Computed values

## HfNb3O8 (space group Pmmm), +1.6% biaxial strain in the (001) plane
MACE-MPA-0 (machine-learned potential) results
V/N: 12.7 Å3/atom

## GeSc$_{2}$Se$_{2}$Te$_{2}$ (space group I$\bar{4}$m2)
PBE results
V/N: 26.9 Å3/atom

## rhodium(III) oxide (space group R$\bar{3}$c)
PBEsol results
V/N: 10.5 Å3/atom

## WMo (space group Cmmm), +2% biaxial strain in the (001) plane
PBE results
V/N: 16.3 Å3/atom

## Cd2SeTe (space group P3m1), at 8 GPa
bond-order (force field) results
V/N: 26.5 Å3/atom

## SnSi$_{7}$C$_{5}$Ge$_{3}$ (space group Pm), -1.5% (010) biaxial strain
PBEsol results
V/N: 13.4 Å3/atom

## Sb2SSeTe (space group R3m, no. 160), under biaxial strain of -0.75% in the (0001) plane
PET-MAD-S 1.6+D3(BJ) (machine-learned potential) results
V/N: 27.7 Å3/atom

## Fe$_{2}$CoPd (space group P4mm)
PBEsol results
V/N: 12.1 Å3/atom

## RuPt2NiSi2 (space group R-3m), at 5 GPa
LDA results
V/N: 13.9 Å3/atom

## SrH$_{4}$As$_{2}$O$_{8}$ (space group P$\bar{1}$)
SevenNet-0 (machine-learned potential) results
V/N: 12.4 Å3/atom

## RuNbO$_{4}$ (space group Cmmm)
PBE results
V/N: 11.5 Å3/atom

## Sn2TeS (space group P4/mmm)
PET-OMat-S (machine-learned potential) results
V/N: 29.3 Å3/atom

## Ge$_{2}$SiN$_{4}$ (space group Pm), +1% strain applied along the [010] axis
PET-OMAD-S (machine-learned potential) results
V/N: 11.8 Å3/atom

## Ba$_{2}$ZrPbO$_{6}$ (space group P4/mmm)
PET-OMat-S (machine-learned potential) results
V/N: 15.8 Å3/atom

## In$_{2}$AlSbAs$_{2}$ (space group I$\bar{4}$m2), -2% (001) biaxial strain
PET-OMat-S (machine-learned potential) results
V/N: 29.0 Å3/atom

## Ta$_{2}$CN (space group C2/m)
PET-OMAD-S (machine-learned potential) results
V/N: 10.7 Å3/atom

## gamma-Nb$_{4}$N$_{3}$, -1.5% (110) biaxial strain
PBE results
V/N: 11.7 Å3/atom

## aluminum (space group Fm$\bar{3}$m), external pressure of 6 GPa
r²SCAN results
V/N: 15.0 Å3/atom
measured: Al (Fm-3m) at ambient pressure: volume = 16.60 Å³/atom (diffraction)

## ZrTiS$_{2}$Se$_{2}$ (space group P3m1), -1.5% (0001) biaxial strain
MACE-MPA-0+D3(BJ) (machine-learned potential) results
V/N: 21.1 Å3/atom

## Li$_{3}$SeS$_{2}$ (space group P4/mmm)
PBEsol results
V/N: 15.5 Å3/atom

## Hf$_{2}$TiVO$_{8}$ (space group P$\bar{4}$2m)
PBE results
V/N: 10.5 Å3/atom

## W3Mo (space group P-1)
EAM (force field) results
V/N: 15.9 Å3/atom

## LaZnSn (space group Ima2)
SevenNet-0 (machine-learned potential) results
remark: doubtful: it relaxed to a cell whose proportions differ from the given one's by over 8%
V/N: 26.9 Å3/atom

## ZnAl (space group R-3m)
optB88-vdW results
V/N: 16.2 Å3/atom